## Sc2MoO6 [#136], (001) surface, film thickness 18.5 Å
WC results
theoretical smallest direct gap: 1.734 eV

## ZrSn2S5Se [#8]
HISS results
theoretical smallest direct gap: 1.976 eV

## ordered Mg0.5Cd0.5S, (010) thin film, approximately 13 Å thick, with Zn on the outermost Mg sites
HISS results
theoretical smallest direct gap: 1.622 eV

## ZnSe [Pmmn]
DFT-LDA results
theoretical smallest direct gap: 1.117 eV
measured: ZnSe (F-43m): band gap 2.6 eV (300 K)

## TlO3Cl [#160], (11-20) surface, film thickness 8.9 Å
HSEsol results
theoretical smallest direct gap: 5.444 eV

## BeCd2SeTe2 [#119]
r²SCAN results
theoretical smallest direct gap: 1.422 eV

## GeTe2 [I-42d], (110) surface, 8.3 Å film
HSE12 results
theoretical smallest direct gap: 0.650 eV

## NiO2 [R-3m], sheet, 2 layers
rVV10 results
theoretical smallest direct gap: 1.265 eV

## TlHBr2, (100) thin film, ~7 Å thick, indexed on the ordered crystal's axes, outermost Br replaced by Cl
HISS+SOC results
theoretical smallest direct gap: 3.688 eV

## Hf3PtSe8 [#12], ultrathin sheet, 1-layer
HSE06+D3 results
theoretical smallest direct gap: 1.315 eV

## KNaCdSnS4 [I-4]
sX-LDA results
theoretical smallest direct gap: 2.576 eV
hole mass (harmonic mean over directions): 0.879 m_e

## SbSeCl [R-3m], sheet, 2 layers
HSE06+D3 results
theoretical smallest direct gap: 2.175 eV
hole mass (harmonic mean over directions): 0.936 m_e

## BaTiS4 [#15], (001) surface, film thickness 5.6 Å
HSE results
theoretical smallest direct gap: 2.608 eV

## K2NiF6 [#225], (110) surface, film thickness 11.4 Å
DFT-LDA results
theoretical smallest direct gap: 1.506 eV

## Pb4SnS3Se2 [#8], (010) surface, film thickness 6.3 Å
HSE results
theoretical smallest direct gap: 1.193 eV

## ordered SrS0.2Se0.8 [#139], (100) surface, film thickness 8.7 Å
rMS-RPBEl results
theoretical smallest direct gap: 2.442 eV

## ZrSn2Se6 [#148], ultrathin sheet, 3L
HSE06+D3 results
theoretical smallest direct gap: 1.155 eV

## RbLiZnO2 [#12], (110) surface, film thickness 12.7 Å
HISS results
theoretical smallest direct gap: 3.535 eV

## FeSeS [#198], (001) surface, film thickness 5.5 Å
HSE results
theoretical smallest direct gap: 2.737 eV

## Sr2CN2F2 [#164], (10-11) surface, film thickness 9.6 Å
HSE results
theoretical smallest direct gap: 4.478 eV

## Ba2MgF6 [#139], (100) surface, film thickness 6.0 Å
HSE12s+SOC results
theoretical smallest direct gap: 8.425 eV

## CoAlCl6 [#5], ultrathin sheet, 3L
HSE results
theoretical smallest direct gap: 3.534 eV

## KCaClBr2 [Cmcm], (100) surface, 8.4 Å film
GGA-PBEsol results
theoretical smallest direct gap: 3.707 eV

## Cs2UO4 [I4/mmm], (100) surface, 6.6 Å film
HSE results
theoretical smallest direct gap: 2.621 eV

## GeP [#166]
HSE06+D3(BJ) results
remark: doubtful
theoretical smallest direct gap: 1.595 eV
measured: GeP (C2/m): band gap 0.9 eV

## Na3GaI4 [I4/mmm], (100) surface, 9.6 Å film
HSE12 results
theoretical smallest direct gap: 3.378 eV

## BeZnS2 [#26], (010) surface, film thickness 12.5 Å
HSEsol results
theoretical smallest direct gap: 4.176 eV

## stannite-type CuZn2InS4
HSE results
theoretical smallest direct gap: 2.050 eV

## Ag2CdSiSeTe3 [#8]
TASK results
theoretical smallest direct gap: 1.268 eV

## ScCuSe2 [#12], (001) surface, film thickness 11.7 Å
HSE results
theoretical smallest direct gap: 1.769 eV

## Mg2CdZnS4 [#8]
HSE results
theoretical smallest direct gap: 3.291 eV

## Sr2TeH2 [#139], (100) surface, film thickness 8.2 Å
N12-SX results
theoretical smallest direct gap: 1.255 eV